CsCl-type cesium iodide [Pm-3m, #221] (pressure: 0.5 GPa) was studied in SCAN, where its average volume per atom equals 47.0 A^3/atom. Measurements on CsI (Pm-3m) at ambient pressure find a volume of 47.62 Å³/atom (diffraction).
Within r2SCAN+SOC, SnCSi [Imm2] is found to have an average volume per atom of 17.1 A^3/atom.
Within r2SCAN, platinum digermanide (PtGe2) [Fm-3m, #225] is found to have an average volume per atom of 18.1 A^3/atom. As measured, PtGe2 (Pnnm) has a volume of 17.39 Å³/atom (diffraction).
Within PET-MAD-S 1.6 (machine-learned potential), Sc2InAlN4 [R-3m, #166] is found to have an average volume per atom of 10.9 A^3/atom.